DFT results

Crystal  Symmetry  observed  Method  Volume [Å³/atom]
Zr3O3N2  Cmcm  -  DFT-r2SCAN  14.3
BaAg2Te2  Pnma  -  r²SCAN+rVV10  29.7
Ag6IrF12  R-3  -  DFT-r2SCAN  14.9
Li3AuO3  P42/mnm  volume = 10.60 Å³/atom (diffraction)  DFT-r2SCAN  10.6
TeSe5  C2  -  r²SCAN+rVV10  27.9
Hf3SnO8  P2  -  DFT-r2SCAN  12.2
Mg6ZrO8  Fm-3m  -  DFT-r2SCAN  10.5
BaVO3  P1  -  r²SCAN+U  13.0
Sr2BN2Cl  Pnma  volume = 19.73 Å³/atom (diffraction)  DFT-r2SCAN  19.9
ScNi4As2  P42/mnm  -  DFT-r2SCAN  13.2
Cu2GaCrO4  P-3m1  -  r²SCAN+U  10.9
PdB2O4  I-42d  volume = 9.24 Å³/atom (diffraction)  DFT-r2SCAN  9.3
YFeTeO6  P-31c  -  r²SCAN+U  12.5
Na3WO4Cl  P4/nmm  volume = 16.83 Å³/atom (293 K, diffraction)  DFT-r2SCAN  16.4
BiMn2O2(PO4)  Pnma  -  r²SCAN+U  13.2
CeRuPO  P4/nmm  -  DFT-r2SCAN  16.2